Calculated properties

At the PBE level, westerveldite (FeAs) (under 5 GPa pressure) shows an a of 5.422 Å, a lattice parameter b of 3.228 Å, a c of 5.985 Å, a crystallographic density Dx of 8.292 g cm⁻³, a mean nearest-neighbour distance of 2.317 Å and a min. Fe–1NN distance of 2.317 Å. In the lab, FeAs (MnP-type orthorhombic, Pnma) shows a = 5.443, b = 3.374, c = 6.028 Å (Pnma setting, Guinier X-ray powder diffraction, on the paper's own axes). In the lab, FeAs (orthorhombic, Pnma) at ambient pressure shows a density of 7.85 g/cm³.
At the PBE level, Mg4Zn3O7 [R3m] (under 8 GPa pressure) shows an a of 2.987 Å, a c of 51.13 Å, a crystallographic density Dx of 5.111 g cm⁻³, a mean nearest-neighbour distance of 2.102 Å, a min. O–1NN distance of 2.084 Å and a longest center-to-vertex distance in the O coordination polyhedron of 2.138 Å.
According to PBE+U, KMnSe2O8 [P-1] has an a of 4.954 Å, a lattice parameter b of 5.150 Å and a c of 8.198 Å.
At the PBE level, NiCuAl2 [P4mm] shows an a of 3.184 Å, a c of 5.202 Å, a crystallographic density Dx of 5.550 g cm⁻³ and a mean nearest-neighbour distance of 2.483 Å.